{"compound": "NbMoAl6", "space_group": "P4/mmm", "system": "-4.5% uniaxial strain along [001]", "method": "HSEsol", "density of states within about 0.2 eV of the Fermi level [states/eV per atom]": 0.302, "energy relative to the unstrained cell [meV/atom]": 28.80, "uniaxial stress, positive in tension [GPa]": -13.19}
{"compound": "LaY2Co2B2N3", "space_group": "I4/mmm", "method": "r²SCAN", "density of states within about 0.2 eV of the Fermi level [states/eV per atom]": 0.225}
{"compound": "Pd6Pt", "space_group": "C2/m", "system": "on the lattice of Rh6Pt", "method": "GGA-PBEsol", "density of states within about 0.2 eV of the Fermi level [states/eV per atom]": 1.897, "shear modulus (Hill average) [GPa]": 76.17, "Young's modulus (Hill average) [GPa]": 210.7, "Poisson's ratio (Hill average)": 0.383, "longitudinal speed of sound in a polycrystal [km/s]": 5.277, "transverse speed of sound in a polycrystal [km/s]": 2.299}
{"compound": "MoSnPtS6", "space_group": "P3m1", "method": "rev-vdW-DF2", "density of states within about 0.2 eV of the Fermi level [states/eV per atom]": 0.190}
{"compound": "WAlO4", "space_group": "Cmmm", "method": "HSE06", "density of states within about 0.2 eV of the Fermi level [states/eV per atom]": 0.056}
{"compound": "Na", "space_group": "Im-3m", "method": "LDA", "density of states within about 0.2 eV of the Fermi level [states/eV per atom]": 0.448, "mean Fermi velocity [10⁵ m/s]": 10.99, "shear modulus (Hill average) [GPa]": 4.28, "Young's modulus (Hill average) [GPa]": 11.23, "elastic constant C11 [GPa]": 12.24, "elastic constant C12 [GPa]": 8.85, "expt.": "shear modulus 1.7 GPa (295 K, acoustic), Young's modulus 6.8 GPa (bcc), C11 7.39 GPa (single crystal, 299 K, low reliability), C12 6.22 GPa (single crystal, 299 K, low reliability)"}
{"compound": "ZrTaSnS6", "space_group": "Cm", "system": "-0.5% biaxial strain in the (001) plane", "method": "TM", "density of states within about 0.2 eV of the Fermi level [states/eV per atom]": 0.252}
{"compound": "InSe", "space_group": "I4/mmm", "method": "HSE06", "density of states within about 0.2 eV of the Fermi level [states/eV per atom]": 0.047}
{"compound": "Mo6AlSi", "space_group": "P4/mmm", "method": "r2SCAN-L", "density of states within about 0.2 eV of the Fermi level [states/eV per atom]": 0.822}
{"compound": "RuNi6Pd2", "space_group": "Immm", "method": "r²SCAN", "remark": "doubtful", "density of states within about 0.2 eV of the Fermi level [states/eV per atom]": 0.818, "largest spin moment on one atom [μB]": 1.795}
{"compound": "Sr4AuZn3", "space_group": "Pmm2", "method": "HLE17", "density of states within about 0.2 eV of the Fermi level [states/eV per atom]": 0.796}
{"compound": "CoPd2PtTe6", "space_group": "R-3", "system": "at 0.5 GPa", "method": "SOGGA", "remark": "doubtful", "density of states within about 0.2 eV of the Fermi level [states/eV per atom]": 0.469}
{"compound": "Sc5IrIn4", "space_group": "P4/mmm", "system": "+0.5% biaxial strain in the (001) plane", "method": "GGA-PBEsol", "density of states within about 0.2 eV of the Fermi level [states/eV per atom]": 0.807, "energy relative to the unstrained cell [meV/atom]": 0.158, "mean in-plane stress, positive in tension [GPa]": 0.418}
{"compound": "MoCo3Pt4", "space_group": "I4/mmm", "method": "r²SCAN", "density of states within about 0.2 eV of the Fermi level [states/eV per atom]": 0.696, "spin polarisation near the Fermi level [%]": -29.63, "largest spin moment on one atom [μB]": 2.220}
{"compound": "TiRhPtCu", "space_group": "Pmmm", "method": "SG4", "density of states within about 0.2 eV of the Fermi level [states/eV per atom]": 0.215, "mean Fermi velocity [10⁵ m/s]": 4.012, "shear modulus (Hill average) [GPa]": 108.8, "Young's modulus (Hill average) [GPa]": 282.2, "Poisson's ratio (Hill average)": 0.297, "longitudinal speed of sound in a polycrystal [km/s]": 5.489}
{"compound": "CuInSb", "space_group": "I4mm", "method": "LDA", "density of states within about 0.2 eV of the Fermi level [states/eV per atom]": 0.402, "mean Fermi velocity [10⁵ m/s]": 9.173}